Calculated properties

M06 gives RbScTe2 (R3m) a calculated E_gap of 2.35 eV.
PBEsol gives Ba4Li3AgP4 (Imm2, no. 44) a calculated E_gap of 0.70 eV.
HSE06 predicts that rock-salt ScS (under uniaxial strain of +2.4% in the [110] direction) has a calculated E_gap of 0.00 eV. Experimentally, unstrained ScS (Fm-3m) has a band gap of 0 eV (a metal, no gap).
QSGW gives Ge2Si (P3m1, no. 156) (-0.75% (0001) biaxial strain) a calculated E_gap of 0.99 eV.
HSE06 gives NaTl2NbSe4 (I-42m, no. 121) a calculated E_gap of 2.44 eV.
r2SCAN predicts that Cu5Ga (Cmmm) (-1% biaxial strain in the (001) plane) has a calculated E_gap of 0.00 eV.
GW (G0W0 from r2SCAN) predicts that Zr2SnGeO8 (Cmmm, no. 65) has a calculated E_gap of 3.55 eV.
DD-RSH-CAM gives GaAl2N3 (P4/nmm) (-2.4% biaxial strain in the (110) plane) a calculated E_gap of 4.41 eV. When GaAl2N3 (alloy, P63mc) is measured, the band gap is 4.87 eV (film, optical transmittance and reflectance).
SCAN gives BeHg3S2Te2 (R3m) (on the lattice of BeCd3S2Te2) a calculated E_gap of 0.00 eV.
HSE06 predicts that InGa4Sb5 (R3m, no. 160) has a calculated E_gap of 0.40 eV.
r2SCAN gives Ni5AuSn6 (R-3, no. 148) (under 12 GPa) a calculated E_gap of 0.00 eV.
SOGGA gives HgCd3ZnTe5 (R3m) a calculated E_gap of 0.27 eV.
MS0 gives MgSrNF (R3m, no. 160) a calculated E_gap of 1.72 eV.
HSE06 predicts that AuCuHgSnS4 (I-4) has a calculated E_gap of 0.42 eV.
SOGGA11-X predicts that InGa4P5 (I-4m2) has a calculated E_gap of 3.97 eV.
HISS gives HfPdAgAl (F-43m, no. 216) a calculated E_gap of 0.00 eV.